{"compound": "InGaBP3", "space_group": "P3m1, #156", "method": "mTASK", "calculated lowest direct band-gap energy E_dir [eV]": 0.904}
{"compound": "AlIn3S2Se4", "space_group": "Cm", "system": "on the lattice of AlGa3S2Se4", "method": "r2SCAN", "calculated lowest direct band-gap energy E_dir [eV]": 1.722}
{"compound": "AgAlS2 (silver aluminum sulfide)", "space_group": "P3m1, #156", "system": "-2.4% biaxial strain in the (11-20) plane", "experimental value": "unstrained AgAlS2 (chalcopyrite, I-42d): band gap 3.13 eV", "method": "SOGGA", "calculated lowest direct band-gap energy E_dir [eV]": 1.943}
{"compound": "OsRuFe2P8", "space_group": "C2/m, #12", "system": "-1% uniaxial strain along [001]", "method": "r2SCAN", "calculated lowest direct band-gap energy E_dir [eV]": 0.593}
{"compound": "wurtzite magnesium selenide", "system": "+1.2% biaxial strain in the (11-20) plane", "experimental value": "unstrained MgSe (zinc blende, F-43m): band gap 4.05 eV (300 K)", "method": "HSE06", "calculated lowest direct band-gap energy E_dir [eV]": 3.596}
{"compound": "BaAl2S4 (barium thioaluminate)", "space_group": "I422, #97", "experimental value": "BaAl2S4 (cubic, Pa-3): band gap 4.1 eV", "method": "HSE06", "calculated lowest direct band-gap energy E_dir [eV]": 4.879}
{"compound": "Cu2CdZrS2Se2", "space_group": "Fmm2, #42", "method": "r2SCAN", "calculated lowest direct band-gap energy E_dir [eV]": 1.220}
{"compound": "MgCd3Te4", "space_group": "P3m1", "system": "+2% uniaxial strain along [1-100]", "method": "HSE06", "calculated lowest direct band-gap energy E_dir [eV]": 1.758, "elastic strain energy [meV per atom]": 1.723, "σ_uniaxial (tensile > 0) [GPa]": 0.801}
{"compound": "ZrPdSn", "space_group": "F-43m", "system": "-1% biaxial strain in the (111) plane", "method": "HSE06", "calculated lowest direct band-gap energy E_dir [eV]": 1.408, "elastic strain energy [meV per atom]": 3.537, "average in-plane stress (tensile positive) [GPa]": -2.609}
{"compound": "CuInSiS4", "space_group": "I-4, #82", "system": "+0.5% biaxial strain in the (001) plane", "method": "HSE06", "calculated lowest direct band-gap energy E_dir [eV]": 2.821}
{"compound": "ordered Hg0.5Zn0.5Se", "space_group": "Pmc2_1, #26", "system": "on the lattice of HgCdSe2", "method": "HSE06", "calculated lowest direct band-gap energy E_dir [eV]": 0.637}
{"compound": "LiLa2AuO2Te2", "space_group": "P-4m2, #115", "system": "-0.75% biaxial strain in the (001) plane", "method": "HSE06", "calculated lowest direct band-gap energy E_dir [eV]": 2.205, "elastic strain energy [meV per atom]": 1.022, "average in-plane stress (tensile positive) [GPa]": -0.953}
{"compound": "cuprite (cuprous oxide)", "system": "at 4 GPa", "experimental value": "Cu2O (Pn-3m) at ambient pressure: band gap 2.17 eV", "method": "HSE06", "calculated lowest direct band-gap energy E_dir [eV]": 2.056}
{"compound": "CsNaHgS2", "space_group": "I-4m2", "method": "HSE06", "calculated lowest direct band-gap energy E_dir [eV]": 1.818}
{"compound": "LiInC", "space_group": "F-43m, #216", "method": "PBEsol+D3(BJ)", "calculated lowest direct band-gap energy E_dir [eV]": 0.274}
{"compound": "CdGaAlSe3Te", "space_group": "P1, #1", "method": "evGW0@r2SCAN", "calculated lowest direct band-gap energy E_dir [eV]": 2.949}
{"compound": "PbGaAlO4", "space_group": "P4/nbm, #125", "method": "B3LYP", "calculated lowest direct band-gap energy E_dir [eV]": 4.054, "Voigt–Reuss–Hill shear modulus [GPa]": 26.73, "VRH-averaged elastic modulus E [GPa]": 70.82, "C11 [GPa]": 102.9, "C12 [GPa]": 39.84, "C13 [GPa]": 21.73}
{"compound": "ordered W0.5Mo0.5Se2", "space_group": "Cm, #8", "system": "at 2 GPa", "experimental value": "W0.5Mo0.5Se2 (alloy, P63/mmc) at ambient pressure: smallest direct gap 1.56 eV (optical absorption at room temperature)", "method": "HISS", "calculated lowest direct band-gap energy E_dir [eV]": 1.853}
{"compound": "anticotunnite lithium oxide", "method": "AM05", "calculated lowest direct band-gap energy E_dir [eV]": 5.736}
{"compound": "Al6PAs3Sb2", "space_group": "P-4m2, #115", "method": "HSE06", "calculated lowest direct band-gap energy E_dir [eV]": 1.516}
{"compound": "CsNbO3 (cesium niobate)", "space_group": "R3m, #160", "method": "PBEsol", "calculated lowest direct band-gap energy E_dir [eV]": 3.358}
{"compound": "InAl3P3Sb", "space_group": "P3m1, #156", "system": "on the lattice of InGa3P3Sb", "method": "HSE06", "calculated lowest direct band-gap energy E_dir [eV]": 1.059}
{"compound": "Al6P3AsSb2", "space_group": "P3m1, #156", "method": "PBEsol", "remark": "doubtful: the gap is so narrow that the bands may be crossed or inverted", "calculated lowest direct band-gap energy E_dir [eV]": 0.059}
{"compound": "4H-SiC", "space_group": "P63mc", "system": "at 5 GPa", "experimental value": "SiC (cubic, F-43m) at ambient pressure: smallest direct gap 6.0 eV (300 K)", "method": "LDA", "calculated lowest direct band-gap energy E_dir [eV]": 3.311}
{"compound": "Li3VO4 (lithium orthovanadate)", "space_group": "P-43m, #215", "experimental value": "Li3VO4 (Pmn21): optical gap 3.87 eV (single crystal, UV-visible transmission edge)", "method": "LDA", "calculated lowest direct band-gap energy E_dir [eV]": 3.790}
{"compound": "ordered CdS0.4Se0.6", "space_group": "R3m, #160", "method": "M08-HX", "calculated lowest direct band-gap energy E_dir [eV]": 3.798}
{"compound": "PbNb2O6 (lead metaniobate)", "space_group": "C2/m, #12", "method": "r2SCAN", "calculated lowest direct band-gap energy E_dir [eV]": 3.151}
{"compound": "Ag3TiF7", "space_group": "R3m, #160", "system": "+2% uniaxial strain along [11-20]", "method": "r2SCAN+rVV10", "calculated lowest direct band-gap energy E_dir [eV]": 1.962}
{"compound": "As2OSeS", "space_group": "P1", "method": "PBEsol", "remark": "doubtful: the cells may differ in a second way, such as a distortion that only some of them made, so their differences needn't come from the stated change", "calculated lowest direct band-gap energy E_dir [eV]": 0.966}
{"compound": "InGa3NP2As", "space_group": "Pmm2, #25", "system": "+3% biaxial strain in the (001) plane, other dimensions held", "method": "evGW0@r2SCAN", "calculated lowest direct band-gap energy E_dir [eV]": 0.534}
{"compound": "α-tin selenide", "space_group": "Pnma, #62", "system": "+0.8% uniaxial strain along [100]", "experimental value": "unstrained SnSe (orthorhombic layered Pmcn, Pnma): smallest direct gap 1.05 eV (300 K, polarised white-light reflection/transmission)", "method": "PBEsol0", "calculated lowest direct band-gap energy E_dir [eV]": 1.928}
{"compound": "K2BeGeTe4", "space_group": "I-4, #82", "system": "+1% biaxial strain in the (001) plane", "method": "SOGGA11", "calculated lowest direct band-gap energy E_dir [eV]": 1.679}